First-principles data

## trigonal Se, +1.6% biaxial strain in the (10-10) plane
HSE06 hybrid DFT results
theoretical band gap: 0.95 eV
measured: unstrained Se (hexagonal selenium, P3121): band gap 1.8 eV (quoted experimental value)

## AlAgLi$_{2}$ in Fm-3m, No. 225, on the lattice of Li2AgSn
DFT-LDA results
theoretical band gap: 0.00 eV

## GeBi$_{2}$Sb$_{2}$Se$_{7}$ in P3m1, No. 156
PBE0@PBE results
remark: doubtful: the step to a band edge, which was taken from another method's bands, may not hold here
theoretical band gap: 0.74 eV

## ZnMg$_{2}$O$_{3}$ in C2/c, No. 15
DFT (PBE) results
theoretical band gap: 2.46 eV

## TiHf$_{2}$CN$_{2}$ in Imm2, No. 44, +1.5% biaxial strain in the (001) plane
DFT-LDA results
theoretical band gap: 0.00 eV

## W$_{2}$F$_{5}$ in Imma, No. 74
DFT (PBEsol) results
remark: doubtful: a missing or small moment may come from starting with too little spin, or none
theoretical band gap: 0.00 eV

## Ti$_{2}$LaLiO$_{6}$ in I-42m, No. 121, at 3 GPa
DFT (PBEsol) results
theoretical band gap: 2.16 eV

## YLuV2O8 in I-4m2, +1% biaxial strain in the (001) plane
DFT (PBE) results
theoretical band gap: 2.93 eV

## Os$_{2}$Bi$_{2}$O$_{7}$ in Fd-3m, No. 227
mBJ results
theoretical band gap: 0.00 eV

## Ge2C3 in R3m, -3% biaxial strain in the (0001) plane, other dimensions held
r2SCAN meta-GGA results
theoretical band gap: 0.00 eV

## KBiZr2O6 in Pmm2, at 10 GPa
DFT (PBE) results
theoretical band gap: 3.53 eV

## NbZrLaKO$_{6}$ in F-43m, No. 216, at 5 GPa
DFT (PBE) results
theoretical band gap: 0.00 eV

## Na6PBi in R-3m
mBJ results
theoretical band gap: 1.18 eV

## Na$_{3}$SbO$_{3}$ in I-43m, No. 217, at 6 GPa
HSE06@PBE results
theoretical band gap: 4.06 eV

## MoW$_{2}$O$_{9}$ in Cmmm, No. 65, +1.5% uniaxial strain along [001]
HSE06@PBE results
theoretical band gap: 1.82 eV

## NbKO$_{3}$ in Amm2, No. 38
DFT-LDA results
theoretical band gap: 1.78 eV

## 4H-ZnS, +1.6% biaxial strain in the (10-10) plane
PBE+D4 results
theoretical band gap: 2.09 eV
measured: unstrained ZnS (4H, P63mc): band gap 3.85 eV

## rock-salt CsCl, +2% biaxial strain in the (001) plane, other dimensions held
HSE06@PBE results
theoretical band gap: 6.14 eV
measured: unstrained CsCl (CsCl type, Pm-3m): band gap 8.3 eV (mostly low-temperature values)

## B1 SrS
HSE06@PBE results
theoretical band gap: 3.55 eV
measured: band gap 4.3 eV (rock salt, indirect)

## wurtzite AlSb
HSE06@PBE results
theoretical band gap: 1.60 eV
measured: AlSb (sphalerite, F-43m): band gap 1.6 eV (298 K)

## ZrSiC$_{2}$ in Cm, No. 8
DFT (PBEsol) results
theoretical band gap: 0.15 eV

## MnCl$_{2}$ in R-3m, No. 166, on the lattice of CoCl2
rVV10 results
theoretical band gap: 1.08 eV

## fluorite-type CoSi$_{2}$, at 15 GPa
LDA (VWN) results
theoretical band gap: 0.00 eV

## GeSc$_{2}$Te$_{4}$ in Cmme, No. 67
TPSS results
theoretical band gap: 0.00 eV

## Zn2PI in R3m
HSE06@PBE results
theoretical band gap: 1.81 eV

## ZrGe$_{3}$O$_{8}$ in C222, No. 21, -1% biaxial strain in the (100) plane
DFT (PBEsol) results
theoretical band gap: 2.62 eV

## PtTiSe$_{4}$ in P2/m, No. 10
r2SCAN+rVV10 results
remark: doubtful: the gap is so narrow that the bands may be crossed or inverted
theoretical band gap: 0.07 eV

## PdFeAs$_{2}$Se$_{2}$ in P2$_{1}$, No. 4, at 10 GPa
PBE0 results
theoretical band gap: 1.76 eV

## AlGa$_{3}$Eu in I4mm, No. 107, +2.4% uniaxial strain along [001], other dimensions held
DFT (PBE) results
theoretical band gap: 0.00 eV

## GaN in P6$_{3}$/mmc, No. 194, at 1.5 GPa
r2SCAN+rVV10 results
theoretical band gap: 1.75 eV
measured: GaN (wurtzite, P63mc) at ambient pressure: band gap 3.4 eV (at Γ)

## Sr2PtSO6 in C2/m
DFT (PBEsol) results
theoretical band gap: 1.86 eV

## Al$_{2}$RbKGe$_{2}$O$_{8}$ in P3, No. 143
HSE06 hybrid DFT results
theoretical band gap: 5.38 eV